DFT results

Crystal	Symmetry	Case	observed	Method	Remark	Result
half-Heusler HfPtGe	-	at 5 GPa	-	DFT-r2SCAN	-	volume 18.6 Å³ per atom
Br6 Cs1 Ge1 Sb1	P312	in the CsSnSbBr6 lattice	-	DFT (LDA)	-	calculated smallest direct gap 2.398 eV
cubic BaFeO3	Pm-3m	-	saturation moment per atom = 0.7 μB (cubic perovskite, powder, in a saturating field, magnetisation)	SCAN+rVV10	-	magnetic moment 0.80 μB per atom
Rh7 Ru1	Fm-3m	-	-	DFT-PBEsol	-	volume 13.5 Å³ per atom
Ta5 W1	P2/m	-	-	HSEsol+SOC	-	volume 17.3 Å³ per atom
CoMn3B2	Fmm2	on the lattice of PdMn3B2	-	optB86b-vdW	-	density of states within about 0.2 eV of the Fermi level 0.920 states/eV per atom; spin polarisation near the Fermi level -4.90 %; largest spin moment on one atom 2.602 μB
Nb1 Pt1 Ta2	P4/mmm	-	-	PET-OMat-S (machine-learned potential)	-	formation energy -0.33 eV per atom
O1 Se3 Sr4	Pmmm	-	-	r2SCAN+D3(BJ)	-	hole mass (harmonic mean over directions) 0.623 m_e
Al3 As5 In2	R3m	-	-	DFT-HSE06	-	calculated smallest direct gap 1.524 eV
Be1 Se2 Zn1	R3m	[0001] axis strained uniaxially by +2%	-	HLE17	-	calculated band gap 3.03 eV
Ca1 Ni4 O8	R-3m	-1.5% strain along [0001], no Poisson relaxation	-	PET-OMat-S (machine-learned potential)	-	energy relative to the unstrained cell 1.046 meV/atom; uniaxial stress, positive in tension -1.898 GPa
Ni2 Pd1 Pt1	P4/mmm	-	-	optB88-vdW	-	magnetic moment 0.52 μB per atom
Mn2RuAl2Ga	I4mm	-	-	DFT-r2SCAN	-	density 6.795 g/cm³; mean distance to the nearest neighbour 2.576 Å; lattice constant a 4.335 Å; lattice constant c 17.41 Å; mean distance from Al to its 8 nearest neighbours 2.611 Å; mean distance from Ga to its 8 nearest neighbours 2.605 Å
Ca1 Pb1 Se2	P4/mmm	-	-	DFT-HSE06	-	calculated band gap 1.14 eV
Ca4 S5 Sr1	C2/m	-	-	DFT-r2SCAN	-	hole mass (harmonic mean over directions) 0.533 m_e
Br5 Cl1 In1 Li2 Rb1	P1	at 2 GPa	-	DFT-PBEsol	-	volume 27.8 Å³ per atom
Cu1 Te2 Tl1	I-42d	-	-	DFT-PBEsol	-	density of states within about 0.2 eV of the Fermi level 0.125 states/eV per atom; shear modulus (Hill average) 17.04 GPa; Young's modulus (Hill average) 45.48 GPa; elastic constant C11 59.44 GPa; elastic constant C12 39.46 GPa; elastic constant C13 38.48 GPa
Ag2 As2 Ca1	P-3m1	-	-	BEEF-vdW	-	formation energy -0.29 eV per atom
Cr4 Ir3 Rh1	I4/mmm	-	-	PET-OMat-S (machine-learned potential)	-	elastic Debye temperature 459.8 K
Ni1 P4 Pt3 Ru4	P-43m	-	-	PBEsol+DMFT	-	largest lasting moment of a d shell in the paramagnet 0.099 μB; largest instantaneous moment of a d shell 1.477 μB; mass enhancement of the quasiparticles 1.148
Sr3Zn3BiAs2H3	R3	at 10 GPa	-	r2SCAN+D3(BJ)-ATM	-	calculated smallest direct gap 1.829 eV
Cd1 Te2 Zn1	P3m1	in the PbZnTe2 lattice	-	r2SCAN+rVV10	-	mean distance to the nearest neighbour 2.649 Å; mean distance from the Cd site to its 4 nearest neighbours 2.952 Å
HfTaPd10	C2/m	-	-	PET-OMat-S (machine-learned potential)	without LO-TO splitting	highest zone-center phonon 211 cm⁻¹
O6 Pb3 Si1	R-3	-	-	DFT-HSE06	-	calculated smallest direct gap 2.084 eV